Simulation summary

Calculations on PbSnO3 in R-3 with HSEsol+SOC yield a theoretical direct gap Eg,dir of 4.268 eV. When PbSnO3 (Fd-3m) is measured, the band gap is 2.8 eV (powder, UV-vis diffuse reflectance).